compound	symmetry	method	remark	formation enthalpy [eV per atom]	lab value
BaMgSn	P4/nmm	GGA-PBEsol	-	-0.63	-
Nb₂Pt	I4/mcm	PET-OMat-S (machine-learned potential)	-	-0.37	-
SrLaAg₂P₂	P-3m1	LDA	-	-0.86	-
zirconium disulphide	Fd-3m	LDA	-	-1.67	ZrS2 (P-3m1): formation enthalpy -576.9 kJ/mol (at 298 K)
Ga₂Se₃S₂	Cm	rVV10	-	-0.38	-
Sr₃Al₂P₄	C2/c	LDA	doubtful: it includes the strain energy of another functional's geometry	-1.04	-
ordered In₀.₆Ga₀.₄P₀.₆Sb₀.₄	R3m	HSE06	-	-0.21	-
BaSc2HfO6	R3	SevenNet-0 (machine-learned potential)	-	-3.40	-
CsAgHfF6	P312	PET-MAD-S 1.6 (machine-learned potential)	-	-3.23	-
K₄H₂ClBr	P2/m	r²SCAN+D4	-	-1.22	-
ordered MgTe₀.₂₅Se₀.₇₅	Pm-3m	r²SCAN	-	-1.30	-
PbSi₄C₄Sn	P3m1	HSE06	-	0.22	-